Calculated properties

1. Sr2Pb2Ge2Sb3As (space group Cm): DFT-r2SCAN mean atomic volume 30.8 Å^3/atom
2. Hf₂TeSe (space group #7): SCAN mean atomic volume 21.0 Å^3/atom
3. SrAgCuSi₂ (space group #119): SevenNet-l3i5 (machine-learned potential) frequency of the lowest Γ-point optical mode (negative values denote imaginary frequencies) 71.07 cm^-1
4. RbGeSbBr₆ (space group #149), under uniaxial strain of +2% in the [0001] direction: DD-PBE0 calculated minimum direct band gap 4.280 eV
5. rutile vanadium(IV) oxide, +1.5% (110) biaxial strain, out-of-plane dimension fixed: DFT-HSE06 (remark: doubtful: the result may have an error that comes from the set-up or the analysis) frequency of the lowest Γ-point optical mode (negative values denote imaginary frequencies) -243.5 cm^-1
6. InGaPAs (space group #25), under uniaxial strain of -3.6% in the [001] direction: DFT-PBEsol E_strained − E_unstrained 6.468 meV/atom, uniaxial stress (tension positive) -2.224 GPa
7. orthorhombic CsPbBr3 (space group Pnma), +0.8% uniaxial strain along [001]: DFT-r2SCAN cell length a 9.821 Å, unit-cell parameter b 4.605 Å, unit-cell edge length c 17.08 Å, theoretical density 4.987 g/cm3, nearest-neighbor distance averaged over all atoms 3.117 Å, minimum first-shell distance around Br 2.867 Å; vs measured: CsPbBr3 (perovskite, Pnma): a = 5.874 Å (on the paper's own axes); unstrained CsPbBr3 (orthorhombic, Pnma): density 4.87 g/cm³ (300 K)
8. FeNi₂S₄ (space group #12): DFT-PBEsol (remark: doubtful: it relaxed to a cell whose proportions differ from the given one's by over 8%) mean atomic volume 13.3 Å^3/atom; vs measured: FeNi2S4 (Fd-3m): volume 15.14 Å³/atom (diffraction)